First-principles data

A15 niobium by r2SCAN → mass density 8.34 g/cm^3, energy relative to competing phases 103 meV atom⁻¹, cohesive energy (E_coh) 6.33 eV/atom, electronic density of states at the Fermi level N(E_F) 1.29 per eV per atom; vs measured: Nb (Im-3m): density 8.59 g/cm³, cohesive energy 7.5 eV per atom (298 K)
orthorhombic sodium tellurate [Pbcn] by HSE06 → volume 13.1 A^3/atom; vs measured: volume 13.22 Å³/atom (diffraction)
orthorhombic Si1 Ta1 Ti1 [Fddd], (013) surface plane by r2SCAN → WF 4.31 eV
cubic Bi3 Ga5 O12 [Ia-3d] by r2SCAN → compression modulus 163 GPa
rhombohedral calcium cyanamide [R-3m] by r2SCAN → mass density 2.30 g/cm^3, energy relative to competing phases -453 meV atom⁻¹, cohesive energy (E_coh) 5.84 eV/atom; vs measured: density 2.29 g/cm³ (hexagonal, 298 K)
trigonal ordered Hg0.8Cd0.2S [P3m1], (11-20) surface plane by RPBE (remark: relaxed again to a volume 9% larger than its try's) → E_ad of H using RPBE 0.26 eV
trigonal Hf1 S1 Se1 [P3m1], (0001) surface plane by r2SCAN+D4 → surface energy per unit area 0.11 J/m²
monoclinic Ca23 Ga1 O32 Sn4 [Cm] by r2SCANh → volume 14.3 A^3/atom
orthorhombic Au1 Cu3 Ga1 [Pnma] by r2SCAN → mean formation energy of a set of vacancies 0.55 eV
monoclinic F4 Mg1 Sn1 [C2], (100) surface plane by r2SCAN+rVV10 → χ (semilocal DFT) 2.46 eV, ionization potential (semilocal DFT) 6.32 eV
monoclinic Sc6 Se1 Te2 [C2/m], (001) surface plane by r2SCAN → surface energy per unit area 0.86 J/m²
orthorhombic N2 O3 Zr3 [Cmcm] by HSE06 → calculated smallest direct band-gap energy E_g,dir 4.21 eV, bandgap calculated with spin–orbit coupling (SOC) 4.08 eV